Calculated properties

HSE06+D3 predicts that intermetallic Mn3Sn [P6_3/mmc] (remark: D3 may have made this false; near a switch in D3) has a ΘD of 327 K.

r2SCANh gives Ag3PO4 (trisilver phosphate) [P-43n] a calculated minimum direct energy gap of 1.60 eV.

RPBE predicts that CdI2-type magnesium diiodide (remark: it relaxed far from the starting structure) has a calculated minimum direct energy gap of 3.81 eV.

r2SCAN-L predicts that Cs3Nb2AsSe11 [Cc] has a heat of formation of -0.9 eV atom⁻¹.

DFT-r2SCAN predicts that Cs3Sb2Br9 (caesium antimony bromide) [P-3m1] has a heat of formation of -1.4 eV atom⁻¹.

r2SCAN+D4 predicts that NaNO2 (sodium nitrite) [Imm2] (remark: the highest polar mode's) has a TO phonon wavenumber at the Brillouin zone centre of 1369 cm^-1.

rVV10 predicts that celestine (SrSO4) [Pnma] has a calculated electronic band gap of 5.8 eV.

PBE0 gives rhombohedral elemental antimony [R-3m] a V/N of 31 A^3/atom. Measurements on it find a volume of 30.21 Å³/atom (299 K, diffraction).

vdW-DF3-opt2 predicts that intermetallic NdPt2 [Fd-3m] has a heat of formation of -1.1 eV atom⁻¹. Experimentally, it has a formation enthalpy of -293.8 kJ/mol (powder, direct synthesis calorimetry).

DFT-PBE gives YAG (yttrium aluminium garnet) [Ia-3d] a calculated minimum direct energy gap of 4.57 eV. In experiments on Y3Al5O12 (Ia-3d), the band gap is 8.0 eV.

QSGW gives RbPb2Br5 (rubidium lead bromide) [I4/mcm] (structure relaxed with r2SCAN+rVV10) a calculated electronic band gap of 5.6 eV. Experiment gives it an optical gap of 3.51 eV (tetragonal layered, powder, optical absorption spectroscopy).

PBE+D3, Reuss's bound, as under hydrostatic pressure gives gray arsenic [R-3m] a bulk modulus K of 50 GPa. When it is measured, the bulk modulus is 41.2 GPa (single crystal, single-crystal X-ray diffraction in helium at room temperature).

DFT-r2SCAN predicts that LaRhO3 (lanthanum rhodium oxide) [Pnma] has a V/N of 13 A^3/atom. Experimentally, LaRhO3 (Pnma) has a volume of 12.43 Å³/atom (294 K, diffraction).

optB86b-vdW gives hcp thulium [P6_3/mmc] a C33 of 96.5 GPa, a C44 of 31.0 GPa and a C66 of 31.5 GPa. In the lab, Tm (P63/mmc) shows a C33 of 81.5 GPa (ultrasonic velocities at room temperature) and a C44 of 28.2 GPa (ultrasonic velocities at room temperature).

BLYP gives cubic silicon diphosphate [Pa-3] (remark: the highest polar mode's) a TO phonon wavenumber at the Brillouin zone centre of 1144 cm^-1.

DFT-r2SCAN predicts that Cs2AgBiBr6 [Fm-3m] has a V/N of 36 A^3/atom.